Calculated properties

Al₆N₅As in #155 by r2SCAN+rVV10 -> volume 14.3 Å³/atom
SbGaAl₂N₄ in #6 by DFT-PBEsol -> density 5.033 g/cm³, mean distance to the nearest neighbour 1.938 Å, lattice constant a 5.425 Å, lattice constant b 3.215 Å, lattice constant c 5.719 Å, β of the conventional cell 94.37 °
2H β-GaSe, under biaxial strain of -2.4% in the (0001) plane by CHGNet 0.3.0+D3(BJ) (machine-learned potential) -> energy relative to the unstrained cell 7.132 meV/atom, mean in-plane stress, positive in tension -1.722 GPa
Zr₂HfN₃ in #164, under biaxial strain of -1% in the (0001) plane by SevenNet-0 (machine-learned potential) -> energy relative to the unstrained cell 2.540 meV/atom, mean in-plane stress, positive in tension -3.405 GPa
GaTlSSe, 2D form by hybrid DFT (HSE06) -> calculated band gap 1.09 eV
Hf₃C₂ in #194, at p = 6 GPa by DFT-PBEsol -> density of states within about 0.2 eV of the Fermi level 0.252 states/eV per atom
NbTaC₂ in #174, at p = 2.5 GPa by RPBE -> volume 12.3 Å³/atom
BaSrMg4Bi4 in P-3m1, +1.2% uniaxial strain along [1-100] by MACE-MPA-0+D3(BJ) (machine-learned potential) -> volume 32.3 Å³/atom
Ga5ScN6 in Cm by AM05 (remark: doubtful: it includes the strain energy of another functional's geometry) -> energy of formation -0.68 eV/atom
Cu₂AgCd in #123 by DFT-PBE (remark: doubtful: it relaxed to a cell whose proportions differ from the given one's by over 8%) -> lowest optical phonon at the zone centre (negative if imaginary) 56.08 cm⁻¹
CuAlS2 in R-3m by DFT-PBEsol -> volume 18.2 Å³/atom; vs expt.: CuAlS2 (I-42d): volume 18.38 Å³/atom (diffraction)
rutile TiO₂ in #136 by MACE-MPA-0 (machine-learned potential) (remark: without LO-TO splitting) -> top optical phonon 761 cm-1; vs expt.: highest zone-centre phonon 826 cm⁻¹ (rutile, single crystal, B2g mode)
Ru4Ir in P-3m1, -1.5% uniaxial strain along [0001] by r2SCAN+rVV10 -> volume 13.5 Å³/atom
SnPb₂O₃ in #11 by rev-vdW-DF2 -> shortest distance from Pb to its first shell of neighbours 2.332 Å, longest distance from Pb to its first shell of neighbours 2.375 Å
beta-Sn3N4 in P63/m by PBEsol+D3(BJ) (remark: doubtful: it includes the strain energy of another functional's geometry) -> energy relative to the I-43d structure 22.29 meV/atom
PbHgMn₄ in #187 by SevenNet-0 (machine-learned potential) -> volume 18.1 Å³/atom
In₂AlScO₆ in #146, uniaxial strain ∥ [0001]: -1.5% by DFT-PBE -> volume 11.6 Å³/atom
ZrSiGe₂O₈ in #2 by DFT (r2SCAN) -> calculated smallest direct gap 2.690 eV
BiNaS₂ in #123 by DFT (LDA) -> energy of formation -0.74 eV/atom
CdGeNSb in #156 by DFT-PBEsol -> energy of formation 0.28 eV/atom
Ga₂InSc₂N₅ in #166, under biaxial strain of +2.25% in the (0001) plane by PET-MAD-S 1.6 (machine-learned potential) -> volume 11.1 Å³/atom
Bi₂S₃, 2D form, biaxially strained in plane by +2% by DFT (LDA) -> calculated smallest direct gap 1.296 eV
SnWO5 in Cm by PET-MAD-S 1.6 (machine-learned potential) -> volume 12.8 Å³/atom
AlInCdO₄ in #74, under biaxial strain of +1.5% in the (001) plane by DFT-PBE -> hole mass (harmonic mean over directions) 1.375 m_e, energy relative to the unstrained cell 2.546 meV/atom, mean in-plane stress, positive in tension 2.251 GPa